Calculated properties

## V2SnS5Te (P3m1), +1.5% (0001) biaxial strain
r²SCAN+D3(BJ) results
V/N: 21 Å^3/atom

## Ag2Se (Cmcm)
SevenNet-l3i5 (machine-learned potential) results
remark: doubtful: it relaxed to a cell whose proportions differ from the given one's by over 8%
V/N: 25 Å^3/atom
lab value: Ag2Se (P212121): volume 19.86 Å³/atom (290 K, diffraction)

## BeSnPSb (Cc)
PET-MAD-S 1.6 (machine-learned potential) results
V/N: 24 Å^3/atom

## ordered MoS0.5Se1.5 (P3m1)
rev-vdW-DF2 results
V/N: 20 Å^3/atom

## bismuth ruthenium iron oxide (Bi2RuFeO6) (C2/m)
MACE-MPA-0 (machine-learned potential) results
V/N: 13 Å^3/atom

## CaAuBi (P63/mmc)
rMS-RPBEl results
V/N: 28 Å^3/atom
lab value: CaAuBi (F-43m): volume 26.80 Å³/atom (diffraction)

## Sn2Cu2PtCoZr2 (P-4m2)
r2SCAN results
V/N: 16 Å^3/atom

## AlIn6P3As4 (R3m), pressure: 1 GPa
SevenNet-l3i5 (machine-learned potential) results
V/N: 22 Å^3/atom